Relaxed structures from a DFT study of In on La's site in La2O3 (Ia-3)

They can include metastable forms and reference structures, such as a clean host or a free molecule. Learned potentials proposed many of the starting structures, and made any amorphous part.

A periodic cell (InLa31O48, charge -1, atomic moments summing to 0.7 μB), relaxed in r2SCAN with forces of up to 0.16 eV/Å left:
80
Lattice="0 0 -11.3787 0 11.3787 0 11.3787 0 0" pbc="T T T"
La 2.813 3.135 -11.365
O 4.115 1.458 -10.221
O 7.272 4.207 -10.23
O 1.578 7.165 -10.216
O 9.618 9.783 -10.056
O 10.303 1.504 -9.989
O 1.16 4.113 -9.919
O 6.825 7.249 -9.928
O 4.511 9.801 -9.905
O 1.384 10.304 -9.872
O 7.165 1.163 -9.797
O 4.21 4.514 -9.803
O 9.919 6.808 -9.803
La 5.691 2.836 -8.87
La 11.345 8.565 -8.901
La 3.132 0.011 -8.569
La 8.2 5.675 -8.555
La 2.496 5.692 -8.538
La 8.864 11.352 -8.546
La 0.009 2.807 -8.242
La 5.68 8.53 -8.218
O 1.453 1.152 -7.258
O 9.911 4.496 -7.302
O 4.218 6.841 -7.286
O 7.134 10.21 -7.274
O 4.51 1.577 -7.161
O 6.844 4.093 -7.154
O 1.143 7.278 -7.166
O 10.238 9.79 -7.127
O 9.801 1.468 -6.865
O 1.579 4.21 -6.863
O 7.265 7.138 -6.864
O 4.068 9.909 -6.882
La 11.36 -0.001 -5.672
La 2.832 2.494 -5.683
La 8.535 3.151 -5.691
La 5.675 5.683 -5.696
La 11.361 5.68 -5.715
La 2.827 8.198 -5.699
La 8.531 8.855 -5.7
La 5.658 11.355 -5.694
O 7.247 1.444 -4.551
O 1.577 9.918 -4.567
O 4.091 4.215 -4.533
O 9.763 7.125 -4.548
O 1.162 1.577 -4.2
O 10.213 4.098 -4.241
O 4.512 7.263 -4.234
O 6.83 9.763 -4.249
O 4.209 1.143 -4.098
O 7.138 4.513 -4.117
O 1.445 6.824 -4.129
O 9.899 10.203 -4.115
La 5.677 2.823 -3.174
La 11.371 8.527 -3.167
La 3.156 5.683 -2.849
La 8.858 5.671 -2.846
La 2.479 11.339 -2.81
La 8.206 11.368 -2.846
La 11.354 2.827 -2.501
La 5.675 8.531 -2.521
O 9.791 1.305 -1.737
O 1.471 4.509 -1.573
O 7.126 6.828 -1.616
O 1.317 9.623 -1.59
O 4.247 10.234 -1.584
O 6.812 1.574 -1.456
O 4.497 4.076 -1.464
O 10.205 7.254 -1.478
O 4.098 7.135 -1.164
O 7.258 9.897 -1.173
O 1.507 1.385 -1.066
O 9.787 4.245 -1.138
In 11.367 0.007 -0.01
La 8.563 2.48 -0.028
La 5.686 5.667 -0.017
La 11.376 5.696 -0.013
La 8.529 8.206 -0.007
La 2.825 8.867 -0.021
La 5.697 11.357 0.001

A periodic cell (InLa31O48, charge -2), relaxed in r2SCAN with forces of up to 0.12 eV/Å left:
80
Lattice="0 0 -11.3787 0 11.3787 0 11.3787 0 0" pbc="T T T"
La 0.004 5.693 -11.351
La 5.708 5.676 -11.362
La 5.681 11.368 -11.367
La 8.551 8.215 -11.345
La 2.854 8.827 -11.343
In 0.027 11.248 -11.255
O 4.098 1.463 -10.194
O 7.268 4.211 -10.218
O 1.599 7.111 -10.184
O 9.698 9.835 -10.06
O 1.164 4.096 -9.888
O 6.853 7.258 -9.893
O 4.568 9.786 -9.881
O 7.106 1.132 -9.786
O 4.25 4.535 -9.757
O 9.905 6.803 -9.763
O 9.983 1.798 -9.748
O 1.524 10.061 -9.657
La 5.695 2.826 -8.856
La 11.353 8.518 -8.821
La 8.858 0.028 -8.53
La 2.517 5.671 -8.516
La 8.207 5.65 -8.528
La 3.155 11.364 -8.538
La 11.359 2.833 -8.198
La 5.709 8.531 -8.186
O 1.459 1.145 -7.275
O 4.241 6.837 -7.261
O 7.151 10.22 -7.258
O 9.911 4.531 -7.233
O 4.525 1.582 -7.145
O 6.854 4.081 -7.121
O 1.162 7.252 -7.127
O 10.214 9.778 -7.101
O 9.786 1.46 -6.765
O 1.599 4.226 -6.821
O 7.286 7.127 -6.837
O 4.106 9.905 -6.841
La 2.827 2.491 -5.681
La 0.003 5.677 -5.666
La 5.695 5.68 -5.667
La 2.843 8.195 -5.685
La 8.534 8.853 -5.668
La 5.684 11.371 -5.684
La 11.372 11.368 -5.669
La 8.55 3.169 -5.63
O 1.572 9.889 -4.576
O 7.237 1.464 -4.533
O 4.09 4.222 -4.523
O 9.782 7.135 -4.519
O 1.138 1.57 -4.274
O 10.245 4.125 -4.2
O 4.536 7.273 -4.215
O 6.831 9.771 -4.233
O 4.221 1.127 -4.127
O 7.142 4.519 -4.067
O 1.467 6.839 -4.103
O 9.902 10.202 -4.088
La 5.647 2.821 -3.159
La 0.012 8.537 -3.149
La 8.204 0.018 -2.832
La 3.176 5.702 -2.821
La 8.875 5.682 -2.812
La 2.526 11.341 -2.82
La 0.052 2.828 -2.504
La 5.705 8.533 -2.496
O 9.721 1.448 -1.877
O 7.16 6.843 -1.569
O 4.273 10.204 -1.576
O 6.748 1.56 -1.461
O 4.549 4.132 -1.452
O 1.477 4.625 -1.54
O 1.357 9.579 -1.549
O 1.895 1.651 -1.434
O 10.212 7.283 -1.447
O 9.805 4.281 -1.112
O 4.138 7.138 -1.136
O 7.286 9.902 -1.139
La 8.546 2.503 -0.037
La 2.848 3.168 -0.008

A periodic cell (InLa31O48, charge -2), relaxed in r2SCAN:
80
Lattice="0 0 -11.3787 0 11.3787 0 11.3787 0 0" pbc="T T T"
La 8.54 8.207 -11.368
La 2.844 8.845 -11.354
O 4.106 1.466 -10.217
O 7.27 4.226 -10.229
O 1.592 7.104 -10.225
O 9.565 9.767 -9.99
O 10.108 1.675 -9.869
O 1.165 4.088 -9.922
O 6.84 7.249 -9.916
O 4.602 9.805 -9.898
O 7.128 1.168 -9.792
O 4.244 4.537 -9.792
O 9.908 6.78 -9.809
O 1.579 10.032 -9.608
La 5.689 2.837 -8.873
La 11.355 8.542 -8.856
La 2.511 5.674 -8.552
La 8.844 0.015 -8.534
La 8.207 5.67 -8.548
La 3.17 11.355 -8.544
La 11.37 2.826 -8.229
La 5.712 8.536 -8.206
O 1.468 1.166 -7.29
O 9.91 4.522 -7.279
O 4.238 6.837 -7.288
O 7.147 10.222 -7.253
O 1.152 7.246 -7.161
O 4.541 1.592 -7.146
O 6.848 4.098 -7.145
O 10.23 9.789 -7.102
O 1.59 4.22 -6.856
O 9.798 1.482 -6.818
O 7.283 7.141 -6.849
O 4.125 9.902 -6.847
La 2.837 2.502 -5.697
La 8.543 3.172 -5.676
La 0 5.678 -5.705
La 5.692 5.688 -5.692
La 2.837 8.2 -5.721
La 8.545 8.865 -5.684
La 0 11.377 -5.693
La 5.684 11.372 -5.692
O 9.781 7.13 -4.553
O 1.574 9.904 -4.627
O 7.252 1.466 -4.55
O 4.098 4.235 -4.539
O 1.155 1.582 -4.274
O 10.231 4.12 -4.241
O 4.536 7.282 -4.237
O 6.84 9.781 -4.238
O 4.226 1.143 -4.123
O 7.144 4.527 -4.103
O 1.472 6.821 -4.149
O 9.91 10.219 -4.101
La 5.666 2.834 -3.179
La 0.027 8.525 -3.181
La 8.213 0.019 -2.85
La 3.178 5.714 -2.841
La 8.874 5.688 -2.843
La 2.523 11.334 -2.829
La 0.036 2.834 -2.533
La 5.7 8.545 -2.509
O 9.765 1.39 -1.806
O 1.46 9.486 -1.671
O 1.484 4.59 -1.586
O 7.15 6.836 -1.605
O 4.298 10.243 -1.585
O 6.792 1.589 -1.471
O 4.541 4.121 -1.478
O 10.218 7.276 -1.478
O 1.769 1.58 -1.352
O 9.799 4.277 -1.15
O 7.292 9.913 -1.166
O 4.143 7.145 -1.149
La 5.698 -0.001 0
La 8.551 2.527 -0.036
La 2.844 3.161 -0.027
La 0.007 5.693 -0.009
La 5.698 5.684 -0.009
In 11.24 11.364 -0.009

A periodic cell (InLa63O96), relaxed in r2SCAN:
160
Lattice="-11.3787 -11.3787 0 -11.3787 0 -11.3787 0 -11.3787 -11.3787" pbc="T T T"
O -12.872 -12.783 -21.746
O -15.897 -15.468 -21.301
O -18.531 -18.227 -21.167
La -13.833 -11.402 -19.964
La -14.546 -17.053 -19.917
La -17.066 -14.218 -19.583
La -11.355 -8.557 -19.608
O -15.588 -12.536 -18.67
O -18.531 -15.901 -18.642
O -12.528 -12.963 -18.569
O -9.909 -10.216 -18.629
O -18.228 -21.166 -18.531
O -15.902 -18.642 -18.531
O -12.962 -9.923 -18.274
O -21.166 -18.53 -18.228
O -15.48 -15.6 -18.232
La -14.22 -19.582 -17.066
La -17.065 -17.064 -17.065
La -19.918 -14.543 -17.053
La -14.22 -13.888 -17.082
La -11.379 -11.374 -17.07
La -8.53 -8.861 -17.062
O -15.468 -21.3 -15.897
O -18.642 -18.531 -15.902
O -12.968 -15.609 -15.91
O -9.803 -12.841 -15.911
O -15.481 -9.92 -15.91
O -12.537 -18.669 -15.588
O -18.231 -15.479 -15.602
O -15.91 -12.966 -15.61
O -10.225 -9.797 -15.601
O -12.539 -7.28 -15.611
O -15.6 -18.231 -15.481
O -21.301 -15.896 -15.469
O -9.921 -15.91 -15.482
O -12.844 -12.536 -15.496
O -7.147 -10.219 -15.477
La -11.383 -14.224 -14.557
La -17.052 -19.917 -14.545
La -19.583 -17.064 -14.221
La -13.888 -17.081 -14.22
La -14.557 -11.383 -14.225
La -8.867 -11.377 -14.224
La -3.15 -11.403 -14.2
La -13.896 -5.694 -14.228
La -17.082 -14.219 -13.889
La -5.695 -14.227 -13.896
La -11.379 -8.532 -13.89
La -11.403 -19.963 -13.834
O -9.923 -18.274 -12.962
O -15.609 -15.909 -12.968
O -18.568 -12.527 -12.964
O -7.156 -12.532 -12.961
O -12.844 -10.222 -12.966
O -9.916 -6.846 -12.955
O -12.784 -21.745 -12.872
O -12.536 -15.495 -12.844
O -10.223 -12.964 -12.844
O -21.745 -12.872 -12.784
O -15.911 -9.803 -12.841
O -4.483 -9.795 -12.834
O -6.846 -7.275 -12.837
O -12.541 -4.128 -12.849
O -12.964 -18.568 -12.528
O -18.669 -15.587 -12.537
O -7.281 -15.61 -12.539
O -15.496 -12.843 -12.537
O -4.129 -12.848 -12.541
O -9.793 -9.914 -12.534
O -12.96 -7.156 -12.533
La -8.557 -19.607 -11.355
La -11.374 -17.069 -11.379
La -14.224 -14.556 -11.383
La -8.533 -13.889 -11.379
La -19.963 -13.833 -11.403
La -17.07 -11.379 -11.374
La -11.38 -11.379 -11.38
La -5.688 -11.378 -11.383
La -14.225 -8.868 -11.379
La -2.794 -8.923 -11.354
La -8.533 -8.2 -11.376
La -11.383 -5.687 -11.379
La -5.69 -5.688 -11.38
La -14.2 -3.149 -11.403
O -9.797 -15.6 -10.225
O -12.966 -12.843 -10.223
O -18.629 -9.909 -10.217
O -7.263 -9.913 -10.221
O -4.089 -7.169 -10.222
O -15.477 -7.147 -10.22
O -9.794 -4.189 -10.23
O -1.011 -9.886 -9.974
O -10.216 -18.628 -9.909
O -15.91 -15.481 -9.922
O -18.274 -12.962 -9.924
O -6.847 -12.954 -9.916
O -12.534 -9.792 -9.915
O -10.221 -7.261 -9.914
O -9.974 -1.011 -9.887
O -12.842 -15.91 -9.803
O -9.915 -12.533 -9.794
O -15.601 -10.225 -9.797
O -4.189 -10.229 -9.794
O -7.148 -6.847 -9.79
O -12.835 -4.483 -9.796
La -11.378 -14.224 -8.868
La -17.062 -8.53 -8.862
La -5.676 -8.537 -8.869
La -11.354 -2.794 -8.924
La -19.608 -11.354 -8.557
La -8.861 -17.061 -8.531
La -13.89 -11.379 -8.533
La -8.203 -11.373 -8.533
La -8.869 -5.675 -8.538
La -3.175 -5.693 -8.538
La -11.375 -8.532 -8.201
La -5.705 -2.841 -8.214
O -15.611 -12.538 -7.282
O -9.914 -10.22 -7.262
O -1.457 -6.86 -7.289
O -12.837 -6.846 -7.277
O -7.157 -4.526 -7.277
O -12.533 -12.96 -7.157
O -4.527 -7.277 -7.157
O -10.221 -4.088 -7.17
O -10.219 -15.476 -7.147
O -6.849 -9.788 -7.148
O -4.115 -4.226 -6.856
O -7.288 -1.456 -6.861
O -7.277 -12.835 -6.847
O -12.955 -9.915 -6.847
O -9.79 -7.148 -6.849
La -14.228 -13.896 -5.696
La -11.379 -11.382 -5.688
La -5.69 -11.377 -5.691
La -8.538 -8.868 -5.675
La -2.841 -8.213 -5.705
La -11.379 -5.689 -5.69
La -5.692 -5.692 -5.692
La 0 -5.688 -5.69
La -8.538 -3.173 -5.692
La -5.689 0.001 -5.69
O -9.796 -12.833 -4.484
O -7.277 -7.156 -4.526
O -1.591 -4.225 -4.53
O -10.23 -9.794 -4.189
O -6.856 -4.114 -4.227
O -4.53 -1.59 -4.227
O -12.849 -12.54 -4.129
O -7.169 -10.22 -4.089
O -4.227 -6.855 -4.115
La -5.692 -8.537 -3.173
La -11.403 -14.199 -3.15
La -8.923 -11.354 -2.794
La -8.213 -5.704 -2.842
O -4.226 -4.529 -1.591
O -6.861 -7.287 -1.457
O -9.886 -9.974 -1.012
La -5.689 -5.688 0
In 0 0 0

A periodic cell (InLa63O96, charge +2), relaxed in r2SCAN:
160
Lattice="-11.3787 -11.3787 0 -11.3787 0 -11.3787 0 -11.3787 -11.3787" pbc="T T T"
O -12.881 -12.671 -21.757
O -15.901 -15.457 -21.301
O -18.545 -18.229 -21.171
La -14.558 -17.052 -19.918
La -13.898 -11.366 -19.935
La -17.086 -14.218 -19.579
La -11.375 -8.523 -19.593
O -9.914 -10.294 -18.757
O -15.612 -12.521 -18.665
O -18.253 -21.226 -18.606
O -15.913 -18.654 -18.552
O -18.55 -15.887 -18.63
O -12.521 -12.969 -18.642
O -12.969 -9.921 -18.264
O -21.179 -18.552 -18.225
O -15.493 -15.605 -18.24
La -14.227 -19.584 -17.075
La -17.071 -17.076 -17.089
La -11.395 -17.049 -17.101
La -14.214 -13.89 -17.111
La -11.373 -11.395 -17.1
La -8.537 -8.884 -17.084
La -11.372 -5.713 -17.058
La -19.918 -14.544 -17.017
La -17.082 -11.384 -17.048
O -15.486 -21.313 -15.921
O -18.666 -18.562 -15.939
O -12.97 -15.594 -15.932
O -9.801 -12.844 -15.924
O -15.502 -9.921 -15.899
O -12.538 -18.651 -15.62
O -18.237 -15.51 -15.613
O -15.892 -12.979 -15.628
O -10.228 -9.79 -15.649
O -12.556 -7.271 -15.595
O -15.612 -18.234 -15.496
O -9.93 -15.91 -15.511
O -12.837 -12.531 -15.537
O -7.159 -10.233 -15.525
O -21.318 -15.908 -15.443
La -17.068 -19.933 -14.578
La -11.385 -14.222 -14.565
La -19.576 -17.118 -14.245
La -13.892 -17.06 -14.247
La -14.535 -11.383 -14.241
La -8.872 -11.383 -14.234
La -3.207 -11.407 -14.216
La -13.914 -5.715 -14.199
La -11.425 -19.901 -13.873
La -17.021 -14.253 -13.944
La -5.721 -14.231 -13.899
La -11.377 -8.537 -13.901
O -9.936 -18.268 -12.962
O -15.585 -15.914 -12.977
O -18.558 -12.616 -12.954
O -7.171 -12.533 -12.964
O -12.84 -10.215 -12.969
O -12.877 -21.673 -12.933
O -6.853 -7.314 -12.859
O -9.921 -6.838 -12.947
O -12.533 -15.487 -12.845
O -10.227 -12.963 -12.85
O -15.899 -9.81 -12.834
O -4.542 -9.797 -12.849
O -12.54 -4.107 -12.818
O -18.581 -15.682 -12.584
O -15.481 -12.85 -12.561
O -9.799 -9.915 -12.554
O -12.995 -18.543 -12.55
O -7.292 -15.609 -12.544
O -4.149 -12.846 -12.539
O -12.953 -7.151 -12.522
O -21.659 -12.86 -12.051
In -11.649 -22.477 -11.388
La -8.576 -19.587 -11.35
La -17.018 -17.136 -11.405
La -11.393 -17.062 -11.371
La -5.707 -17.056 -11.381
La -14.222 -14.562 -11.376
La -19.665 -14.072 -11.356
La -8.549 -13.891 -11.376
La -17.023 -11.38 -11.398
La -11.382 -11.39 -11.38
La -5.724 -11.377 -11.373
La -14.207 -8.872 -11.37
La -2.904 -8.851 -11.385
La -8.534 -8.216 -11.375
La -11.376 -5.715 -11.375
La -14.24 -3.122 -11.403
O -10.022 -1.085 -10.579
O -18.624 -9.922 -10.252
O -9.809 -15.601 -10.207
O -12.972 -12.848 -10.198
O -7.29 -9.917 -10.189
O -4.1 -7.174 -10.198
O -15.482 -7.143 -10.23
O -9.761 -4.209 -10.219
O -1.121 -9.757 -9.96
O -10.221 -18.629 -9.902
O -15.934 -15.502 -9.925
O -18.227 -12.978 -9.892
O -6.868 -12.958 -9.902
O -12.531 -9.802 -9.9
O -10.225 -7.27 -9.908
O -12.852 -15.915 -9.791
O -9.928 -12.537 -9.787
O -15.597 -10.234 -9.802
O -4.232 -10.207 -9.799
O -7.145 -6.849 -9.805
O -12.825 -4.429 -9.768
La -11.385 -2.828 -8.991
La -17.047 -8.514 -8.896
La -11.382 -14.227 -8.848
La -5.707 -8.541 -8.833
La -19.504 -11.321 -8.554
La -8.865 -17.052 -8.524
La -13.877 -11.381 -8.514
La -8.224 -11.383 -8.513
La -8.857 -5.705 -8.524
La -3.174 -5.701 -8.52
La -11.37 -8.55 -8.185
La -5.669 -2.873 -8.181
O -15.589 -12.559 -7.265
O -12.847 -6.858 -7.302
O -1.46 -6.849 -7.261
O -7.151 -4.538 -7.268
O -9.92 -10.244 -7.207
O -10.241 -4.064 -7.221
O -10.217 -15.475 -7.112
O -12.513 -12.956 -7.112
O -6.861 -9.793 -7.11
O -4.532 -7.279 -7.137
O -7.287 -1.452 -6.891
O -7.306 -12.838 -6.81
O -12.932 -9.931 -6.802
O -9.79 -7.155 -6.835
O -4.087 -4.236 -6.831
La -14.22 -13.897 -5.684
La -8.546 -8.867 -5.652
La -2.855 -8.214 -5.686
La -5.694 -5.697 -5.671
La -8.549 -3.174 -5.71
La -5.684 -0.024 -5.696
La -11.376 -11.382 -5.632
O -7.27 -7.163 -4.512
O -1.54 -4.202 -4.471
O -9.786 -12.847 -4.253
O -6.873 -4.11 -4.231
O -4.542 -1.598 -4.235
O -12.842 -12.58 -4.063
O -10.205 -9.808 -4.143
O -4.228 -6.852 -4.085
O -7.195 -10.241 -4.007
La -11.451 -14.293 -3.163
La -5.691 -8.527 -3.147
La -8.228 -5.698 -2.849
La -8.864 -11.299 -2.724
O -4.223 -4.512 -1.574
O -6.878 -7.286 -1.447
O -10.006 -9.965 -0.994

A periodic cell (InLa63O96, charge -2), relaxed in r2SCAN:
160
Lattice="-11.3787 -11.3787 0 -11.3787 0 -11.3787 0 -11.3787 -11.3787" pbc="T T T"
O -13.201 -12.997 -21.353
O -15.928 -15.507 -21.293
O -18.519 -18.22 -21.161
La -14.556 -17.078 -19.917
La -13.909 -11.35 -19.913
La -17.048 -14.22 -19.584
La -11.392 -8.543 -19.596
O -18.515 -15.909 -18.655
O -15.613 -12.531 -18.619
O -9.908 -10.214 -18.64
O -18.219 -21.159 -18.517
O -15.909 -18.654 -18.517
O -12.509 -12.954 -18.463
O -21.16 -18.519 -18.221
O -15.47 -15.601 -18.222
O -12.94 -9.903 -18.159
La -17.062 -17.062 -17.063
La -11.382 -17.063 -17.073
La -19.915 -14.557 -17.077
La -14.211 -13.879 -17.062
La -17.074 -11.383 -17.062
La -11.373 -11.371 -17.064
La -8.534 -8.855 -17.072
La -14.22 -19.582 -17.049
O -15.505 -21.292 -15.926
O -18.654 -18.515 -15.909
O -12.956 -15.592 -15.902
O -9.777 -12.845 -15.899
O -15.491 -9.913 -15.906
O -12.532 -18.621 -15.613
O -18.22 -15.472 -15.6
O -15.902 -12.957 -15.592
O -10.204 -9.782 -15.592
O -12.539 -7.277 -15.601
O -15.6 -18.22 -15.472
O -21.292 -15.929 -15.506
O -9.912 -15.905 -15.491
O -12.835 -12.531 -15.454
O -7.16 -10.219 -15.485
La -17.076 -19.914 -14.556
La -11.371 -14.22 -14.551
La -13.879 -17.061 -14.212
La -19.582 -17.048 -14.22
La -14.55 -11.372 -14.22
La -8.861 -11.378 -14.223
La -3.171 -11.365 -14.226
La -13.902 -5.69 -14.224
La -11.349 -19.914 -13.908
La -17.062 -14.211 -13.877
La -5.691 -14.223 -13.902
La -11.379 -8.534 -13.896
O -12.994 -21.358 -13.192
O -15.592 -15.902 -12.957
O -21.351 -13.203 -13.002
O -7.166 -12.55 -12.973
O -18.464 -12.508 -12.955
O -12.837 -10.221 -12.959
O -9.91 -6.86 -12.981
O -9.904 -18.158 -12.941
O -4.61 -9.818 -12.851
O -12.547 -4.12 -12.854
O -12.531 -15.454 -12.835
O -10.221 -12.959 -12.838
O -15.898 -9.777 -12.846
O -6.854 -7.269 -12.847
O -12.972 -7.166 -12.552
O -12.955 -18.464 -12.51
O -18.62 -15.613 -12.529
O -7.277 -15.601 -12.539
O -4.12 -12.853 -12.547
O -15.453 -12.835 -12.532
O -9.796 -9.919 -12.537
La -8.542 -19.596 -11.393
La -17.061 -17.074 -11.383
La -11.371 -17.064 -11.373
La -14.219 -14.55 -11.37
La -8.535 -13.896 -11.38
La -17.063 -11.374 -11.371
La -11.378 -11.378 -11.378
La -5.69 -11.387 -11.383
La -14.223 -8.862 -11.379
La -2.835 -8.856 -11.413
La -8.536 -8.207 -11.384
La -11.384 -5.69 -11.387
La -14.226 -3.172 -11.365
La -19.915 -13.907 -11.348
O -9.782 -15.592 -10.205
O -12.959 -12.837 -10.221
O -18.641 -9.908 -10.214
O -7.299 -9.923 -10.224
O -15.485 -7.162 -10.221
O -4.124 -7.152 -10.223
O -9.803 -4.283 -10.239
O -10.214 -18.641 -9.909
O -15.905 -15.492 -9.912
O -6.86 -12.981 -9.911
O -18.156 -12.94 -9.903
O -12.536 -9.796 -9.919
O -10.224 -7.3 -9.923
O -12.845 -15.898 -9.778
O -9.919 -12.537 -9.797
O -15.592 -10.204 -9.782
O -4.282 -10.238 -9.801
O -1.34 -9.628 -9.811
O -7.16 -6.854 -9.803
O -12.851 -4.611 -9.82
O -9.804 -1.348 -9.618
La -11.379 -14.223 -8.862
La -17.073 -8.534 -8.856
La -5.696 -8.546 -8.877
La -11.414 -2.834 -8.856
La -8.855 -17.073 -8.535
La -19.595 -11.393 -8.541
La -13.898 -11.378 -8.535
La -8.207 -11.385 -8.536
La -8.878 -5.695 -8.547
La -3.175 -5.706 -8.538
La -11.384 -8.536 -8.207
La -5.682 -2.845 -8.204
O -15.601 -12.538 -7.276
O -9.923 -10.224 -7.3
O -12.847 -6.854 -7.269
O -1.469 -6.843 -7.267
O -7.157 -4.538 -7.285
O -10.22 -15.486 -7.161
O -12.552 -12.972 -7.167
O -6.854 -9.803 -7.16
O -4.537 -7.285 -7.157
O -10.224 -4.125 -7.15
O -7.268 -12.848 -6.855
O -12.982 -9.91 -6.861
O -9.803 -7.16 -6.854
O -4.106 -4.242 -6.851
O -7.264 -1.469 -6.841
La -14.224 -13.902 -5.691
La -11.388 -11.383 -5.69
La -8.546 -8.877 -5.696
La -2.844 -8.204 -5.683
La -5.694 -5.695 -5.695
La -0.003 -5.694 -5.696
La -8.537 -3.175 -5.706
La -5.695 -0.002 -5.693
O -9.819 -12.851 -4.613
O -7.285 -7.157 -4.537
O -1.604 -4.248 -4.547
O -10.24 -9.801 -4.283
O -6.85 -4.106 -4.241
O -4.545 -1.603 -4.247
O -12.853 -12.547 -4.12
O -7.152 -10.225 -4.125
O -4.241 -6.851 -4.107
La -11.365 -14.227 -3.172
La -5.705 -8.539 -3.177
La -8.858 -11.414 -2.834
La -8.204 -5.683 -2.845
O -4.248 -4.546 -1.605
O -6.842 -7.266 -1.47
O -9.627 -9.808 -1.343
In -0.058 -0.044 -0.054
La -5.693 -5.696 -0.004

A periodic cell (InLa63O96, charge -1, atomic moments summing to 0.7 μB), relaxed in r2SCAN:
160
Lattice="-11.3787 -11.3787 0 -11.3787 0 -11.3787 0 -11.3787 -11.3787" pbc="T T T"
O -13.007 -12.873 -21.566
O -15.908 -15.484 -21.296
O -18.525 -18.224 -21.163
La -14.548 -17.063 -19.916
La -13.864 -11.381 -19.942
La -17.057 -14.218 -19.583
La -11.372 -8.552 -19.6
O -18.524 -15.905 -18.648
O -15.599 -12.535 -18.647
O -9.907 -10.216 -18.636
O -18.223 -21.163 -18.525
O -15.905 -18.648 -18.524
O -12.524 -12.961 -18.521
O -21.163 -18.525 -18.224
O -15.477 -15.602 -18.226
O -12.95 -9.913 -18.217
La -14.219 -19.583 -17.056
La -17.063 -17.063 -17.063
La -19.915 -14.549 -17.063
La -14.218 -13.885 -17.072
La -11.376 -11.376 -17.071
La -8.533 -8.861 -17.067
O -15.484 -21.297 -15.907
O -18.648 -18.524 -15.905
O -12.961 -15.601 -15.907
O -9.79 -12.844 -15.905
O -15.485 -9.916 -15.908
O -12.534 -18.648 -15.599
O -18.226 -15.477 -15.602
O -15.907 -12.962 -15.601
O -10.217 -9.792 -15.598
O -12.538 -7.279 -15.606
O -15.602 -18.226 -15.477
O -21.296 -15.908 -15.484
O -9.915 -15.908 -15.485
O -12.84 -12.535 -15.477
O -7.152 -10.219 -15.481
La -11.377 -14.223 -14.554
La -17.063 -19.916 -14.548
La -19.582 -17.056 -14.219
La -13.884 -17.072 -14.218
La -14.555 -11.378 -14.223
La -8.864 -11.378 -14.224
La -3.158 -11.384 -14.207
La -13.897 -5.69 -14.224
La -11.38 -19.942 -13.864
La -17.072 -14.218 -13.884
La -5.691 -14.224 -13.896
La -11.377 -8.532 -13.893
O -12.871 -21.568 -13.005
O -15.601 -15.908 -12.962
O -18.521 -12.524 -12.962
O -7.16 -12.539 -12.964
O -12.84 -10.221 -12.963
O -9.912 -6.852 -12.966
O -9.913 -18.216 -12.95
O -21.565 -13.007 -12.873
O -12.542 -4.122 -12.85
O -12.534 -15.478 -12.84
O -10.221 -12.963 -12.84
O -15.904 -9.791 -12.844
O -4.544 -9.806 -12.842
O -6.85 -7.272 -12.842
O -12.961 -18.522 -12.525
O -18.647 -15.6 -12.534
O -7.278 -15.605 -12.538
O -4.123 -12.851 -12.542
O -15.477 -12.841 -12.534
O -9.794 -9.917 -12.535
O -12.963 -7.159 -12.541
La -8.552 -19.601 -11.373
La -11.375 -17.071 -11.376
La -14.222 -14.555 -11.377
La -19.942 -13.864 -11.38
La -8.532 -13.892 -11.377
La -17.071 -11.376 -11.376
La -11.378 -11.379 -11.378
La -5.685 -11.382 -11.38
La -14.224 -8.863 -11.38
La -2.811 -8.896 -11.38
La -8.533 -8.203 -11.379
La -11.38 -5.685 -11.381
La -5.687 -5.691 -11.379
La -14.208 -3.159 -11.384
O -9.792 -15.597 -10.217
O -12.963 -12.84 -10.22
O -18.636 -9.908 -10.215
O -7.278 -9.916 -10.221
O -15.481 -7.153 -10.219
O -4.106 -7.16 -10.223
O -9.796 -4.231 -10.23
O -10.215 -18.636 -9.908
O -15.907 -15.486 -9.916
O -18.215 -12.95 -9.913
O -6.852 -12.967 -9.913
O -12.535 -9.793 -9.916
O -1.164 -9.775 -9.904
O -10.221 -7.279 -9.916
O -12.843 -15.905 -9.791
O -9.917 -12.535 -9.793
O -15.597 -10.217 -9.792
O -4.23 -10.231 -9.796
O -7.154 -6.85 -9.795
O -12.842 -4.545 -9.806
O -9.901 -1.167 -9.772
La -11.378 -14.225 -8.864
La -17.067 -8.534 -8.86
La -5.683 -8.54 -8.872
La -11.38 -2.811 -8.896
La -19.6 -11.373 -8.552
La -8.86 -17.067 -8.534
La -13.893 -11.377 -8.532
La -8.202 -11.379 -8.533
La -8.872 -5.683 -8.54
La -3.175 -5.701 -8.539
La -11.379 -8.533 -8.201
La -5.695 -2.842 -8.209
O -15.605 -12.539 -7.278
O -9.916 -10.222 -7.278
O -1.461 -6.852 -7.277
O -12.842 -6.849 -7.272
O -7.155 -4.531 -7.28
O -10.219 -15.481 -7.152
O -12.539 -12.964 -7.159
O -6.85 -9.794 -7.154
O -4.531 -7.28 -7.155
O -10.223 -4.107 -7.159
O -12.966 -9.913 -6.851
O -4.109 -4.233 -6.854
O -7.276 -1.461 -6.852
O -7.272 -12.842 -6.85
O -9.795 -7.155 -6.849
La -14.224 -13.897 -5.69
La -11.382 -11.38 -5.684
La -5.69 -11.379 -5.688
La -8.539 -8.872 -5.682
La -2.842 -8.21 -5.695
La -11.379 -5.688 -5.69
La -5.693 -5.694 -5.694
La 0 -5.691 -5.69
La -8.538 -3.175 -5.701
La -5.69 -0.001 -5.69
O -9.806 -12.842 -4.545
O -7.28 -7.155 -4.531
O -1.595 -4.235 -4.537
O -10.23 -9.796 -4.231
O -6.853 -4.109 -4.233
O -4.536 -1.596 -4.235
O -12.85 -12.542 -4.122
O -7.159 -10.223 -4.107
O -4.232 -6.854 -4.11
La -11.384 -14.208 -3.158
La -5.7 -8.539 -3.175
La -8.896 -11.38 -2.811
La -8.209 -5.695 -2.842
O -4.235 -4.537 -1.596
O -6.852 -7.277 -1.461
O -9.774 -9.903 -1.165
La -5.69 -5.691 -0.001
In -0.004 0 -0.002
